Computed values

1. Ba2La2AsP (space group Imma): HSE03 computed band gap 0.00 eV
2. La3As2P (space group P-3m1): MACE-MPA-0 (machine-learned potential) volume 29.1 Å³ per atom
3. tetragonal Ru$_4$Nb$_5$Hf$_3$ (space group I4/mmm): r2SCAN (remark: without LO-TO splitting) highest zone-center phonon 235 cm⁻¹
4. cubic SnIrHfLi (space group F$\bar{4}$3m): r2SCAN (remark: doubtful: two programs disagree under PBEsol) electron effective mass 5.54 electron masses
5. cubic potassium metal (K) (space group Im$\bar{3}$m), -2% isotropic strain within the (001) plane: PBEsol computed band gap 0.00 eV; vs measured: unstrained K (Im-3m): band gap 0 eV (a metal, no gap)
6. rhombohedral GaLaF$_6$ (space group R$\bar{3}$): r2SCAN (remark: doubtful: the cell's symmetry or starting geometry may have kept it from a lower structure) volume 18.8 Å³ per atom
7. orthorhombic WIrO$_5$ (space group Amm2): optB88-vdW density of states within about 0.2 eV of the Fermi level 0.246 states/eV per atom
8. alpha-hexaboron monoxide, 6 GPa: PBEsol (remark: without LO-TO splitting) highest zone-center phonon 1191 cm⁻¹
9. Ca2Al2O5 (space group Ima2): PBEsol lowest optical phonon at the zone centre (negative if imaginary) 152.2 cm⁻¹, mean electronic relative permittivity 3.473, long-wavelength refractive index (mean over directions) 1.864
10. orthorhombic RhMn$_2$B$_2$ (space group Cmmm): r2SCAN longest distance from Rh to its first shell of neighbours 2.253 Å
11. orthorhombic AlGa$_3$PAs$_3$ (space group Amm2), +1.5% isotropic strain within the (001) plane: LAK energy relative to the unstrained cell 4.470 meV/atom, mean in-plane stress, positive in tension 1.820 GPa
12. GeSi3 (space group Pmma), +1% uniaxial strain along [100]: r2SCAN volume 20.8 Å³ per atom
13. EuMg6In2 (space group P4/mmm): PBEsol+U volume 25.0 Å³ per atom
14. orthorhombic molybdenum hemicarbide (Mo$_2$C) (space group Pnnm), lattice fixed to that of Nb$_2$C: r2SCAN computed band gap 0.00 eV; vs measured: unstrained Mo2C (hexagonal, L'3 type, P63/mmc): band gap 0 eV (a metal, no gap)
15. triclinic AlPOTe$_3$ (space group P1): r2SCAN volume 30.2 Å³ per atom
16. hexagonal VTi$_2$B$_6$ (space group P6/mmm): MS2 density of states within about 0.2 eV of the Fermi level 0.276 states/eV per atom